At the r²SCAN level, Y3Pd8In (space group No. 160) shows a volume of 18.4 Å³ per atom. According to r²SCAN, Heusler ThAu2In has a volume of 22.8 Å³ per atom. Measurements on ThAu2In (Fm-3m) find a volume of 22.09 Å³/atom (diffraction). According to r²SCAN, Pd3CuAu4 (space group C2/m) has a volume of 15.8 Å³ per atom. At the r²SCAN level, NaTi2V3O12 (space group R-3c) shows a volume of 14.6 Å³ per atom. At the r²SCAN level, K3ErSc2S6 (space group C2/m) shows a volume of 23.8 Å³ per atom. According to r²SCAN, Fe2Ge (space group No. 189) has a volume of 12.5 Å³ per atom. At the r²SCAN level, KTlCr2O8 (space group No. 147) shows a volume of 15.6 Å³ per atom. At the r²SCAN+rVV10 level, K3Sr2PaS6 (space group No. 12) shows a volume of 27.9 Å³ per atom. At the r²SCAN+rVV10 level, Ce(SO4)2·4H2O (space group Fddd) shows a volume of 9.7 Å³ per atom. According to r²SCAN, LaYIn2 (space group P4/mmm) has a volume of 28.9 Å³ per atom. At the r²SCAN+rVV10 level, Cs2CaSnCl6 (space group No. 225) shows a volume of 32.6 Å³ per atom. At the r²SCAN level, Eu(OH)2·H2O (space group No. 11) shows a volume of 9.3 Å³ per atom. At the r²SCAN level, W11MoO36 (space group Pmmm) shows a volume of 14.9 Å³ per atom. At the r²SCAN level, Sc2PtAu (space group No. 38) shows a volume of 19.2 Å³ per atom. At the r²SCAN level, Y2Rh3Sb (space group P63/mmc) shows a volume of 18.9 Å³ per atom. At the r²SCAN level, Pr2Ru2O7 (space group Fd-3m) shows a volume of 12.9 Å³ per atom.